Simulation summary

AlGa3P4 (space group P-43m) (-3% biaxial strain in the (001) plane) was studied in HSE06@PBE, where its theoretical electronic band gap equals 1.94 eV. Within HSE06@PBE, tetragonal Ba2BiTaO6 (space group I4/m, tetragonal) (under uniaxial strain of +2.4% in the [001] direction) is found to have a theoretical electronic band gap of 3.82 eV. In the lab, Ba2BiTaO6 (R-3) shows a band gap of 3.2 eV (film, 40 nm, optical absorption). Within DFT (PBE), NbN (space group Fm-3m) (on the lattice of ZrN) is found to have a theoretical electronic band gap of 0.00 eV. In the lab, unstrained NbN (δ, cubic, Fm-3m) shows a band gap of 0 eV (a metal, no gap). Within PBE0@PBE, monoclinic Sn4S5Se3 (space group Cm, monoclinic) ((001) in-plane biaxial strain of -1.5%) is found to have a theoretical electronic band gap of 1.86 eV. In the lab, unstrained SnS1.25Se0.75 (alloy, P-3m1) shows an optical gap of 1.71 eV (300 K, piezoreflectance).